Calculated properties

Compound  Symmetry  Functional  Remark  Result  observed
dibarium titanate  P3<sub>2</sub>, no. 145  a learned potential, on a structure that the potential relaxed and DFT didn't  -  mean atomic volume of the structure optimised with a machine-learned potential and not with DFT 18.32 A^3/atom; energy of formation ΔE<sub>f</sub> from a machine-learned interatomic potential at the geometry optimized with that potential rather than DFT -3.227 eV/atom; energy relative to competing phases from a machine-learning potential, on a geometry optimized with the potential but not with DFT 96 meV per atom  Ba2TiO4 (P21/c): volume 17.61 Å³/atom (diffraction), formation enthalpy -2243 kJ/mol
ZnO(10-10) covered by Pd<sub>7</sub>Se<sub>4</sub>(110)  -  r2SCAN+rVV10 with HSE06 band edges  this method failed a lab check: a barrier's change between two metals on one substrate  n-type Schottky barrier 0.447 eV; p-type Schottky barrier 2.07 eV  -
IrO<sub>2</sub>(100)/MoO<sub>3</sub>(100)  -  r2SCAN+rVV10  this method failed a lab check: work of separation  work of separation 1.49 J/m²  -
YNiBi(100) with a NaI(100) overlayer  -  r2SCAN+rVV10 with HSE06 band edges  -  barrier height for holes going from NaI to YNiBi -3.80 eV; barrier height for electrons going from YNiBi to NaI 0.452 eV  -
LiF(100)/FeSi(100)  -  r2SCAN+rVV10  -  work of separation 0.372 J/m²; d<sub>min</sub> (film–substrate) 2.37 angstrom; interface dipole -1.20 eV  -
Sb<sub>2</sub>Te<sub>3</sub>(0001)/hexagonal MoTe<sub>2</sub>(0001)  -  r2SCAN+rVV10  -  work of separation 0.285 J/m²; d<sub>min</sub> (film–substrate) 3.77 angstrom; interface dipole 0.00910 eV  -
P41212 SiO2(101) on C2/m As2Te3(100)  -  r2SCAN+rVV10  -  work of separation 0.804 J/m²; d<sub>min</sub> (film–substrate) 1.85 angstrom; interface dipole 1.21 eV  -
AlInAs<sub>2</sub>(112) [zincblende (110)]/Ca<sub>3</sub>WO<sub>6</sub>(10-1)  -  r2SCAN+rVV10  -  work of separation 1.54 J/m²; d<sub>min</sub> (film–substrate) 1.76 angstrom; interface dipole 1.22 eV  -
Cu<sub>2</sub>GeSe<sub>3</sub>(010) with a GaAs(110) overlayer  -  r2SCAN+rVV10 with HSE06 band edges  -  barrier height for holes going from GaAs to Cu<sub>2</sub>GeSe<sub>3</sub> -0.203 eV; barrier height for electrons going from Cu<sub>2</sub>GeSe<sub>3</sub> to GaAs 0.620 eV  -
NdPt<sub>2</sub>(100)/cubic CdS(100)  -  r2SCAN+rVV10  -  d<sub>min</sub> (film–substrate) 2.65 angstrom; interface dipole -1.20 eV  -
1L-PtS<sub>2</sub>/Ti<sub>2</sub>CCl<sub>2</sub> interface  -  r2SCAN+rVV10 with HSE06 band edges  this method failed a lab check: a barrier's change between two contacts, against spectra  n-type Schottky barrier 0.431 eV; p-type Schottky barrier 2.22 eV  -
Al<sub>4</sub>SiC<sub>4</sub>(10-10) with a NaF(100) overlayer  -  r2SCAN+rVV10 with HSE06 band edges  -  barrier height for holes going from NaF to Al<sub>4</sub>SiC<sub>4</sub> -6.51 eV; barrier height for electrons going from Al<sub>4</sub>SiC<sub>4</sub> to NaF 0.392 eV  -
Cu<sub>2</sub>WS<sub>4</sub>(001) with a WO<sub>3</sub>(001) overlayer  -  r2SCAN+rVV10 with HSE06 band edges  -  barrier height for holes going from WO<sub>3</sub> to Cu<sub>2</sub>WS<sub>4</sub> -1.99 eV; barrier height for electrons going from Cu<sub>2</sub>WS<sub>4</sub> to WO<sub>3</sub> -2.63 eV  -
Yb/BeTe(001) stack  -  r²SCAN  -  γ<sub>int</sub> -2.12 J/m²  -
HfSiS(001)/BeSe(110)  -  r2SCAN+rVV10  -  d<sub>min</sub> (film–substrate) 2.15 angstrom; interface dipole -0.215 eV  -
Zn<sub>2</sub>Mn<sub>3</sub>Cr<sub>4</sub>SbSe<sub>3</sub>S<sub>5</sub>  P31m, no. 157  r²SCAN  the magnetic order is undecided  maximum atomic magnetic moment μ<sub>max</sub> 4.32 μB; magnetization 1.07 T; magnitude of the spin polarisation P at the Fermi energy 91 %; min(E<sub>non</sub>-FM) − E<sub>FM</sub> 1.4 meV per magnetic atom  -